formula & space group & case & functional & result & measured \\
\hline
PdTiGe & P-62m & - & DFT-PBEsol & cell volume per atom 15.2 A^3/atom & volume = 15.52 Å³/atom (293 K, diffraction) \\
aluminum(III) oxide(11-20) surface & R-3 & film thickness 9.6 Å & HSE06@PBE & E$_{vac}$ − E$_{CBM}$ 3.28 eV & Al2O3 (phase not stated): electron affinity = 1 eV \\
ordered Mg$_{0.5}$Cd$_{0.25}$Zn$_{0.25}$O & P3m1 & neutral vacancy on the Zn sublattice, 32-atom host supercell, chemical potentials taken from the elemental phases & DFT-r2SCAN & E$_f$ 6.22 eV & - \\
ordered RuGe$_{0.5}$Si$_{0.5}$ & P2$_1$ & substitutional Co impurity at the Ru site (next to 3 Ge, 6 Ru and 4 Si), on 1 of 16 sublattice sites & DFT-PBE & ΔE$_{sub}$ 0.35 eV & - \\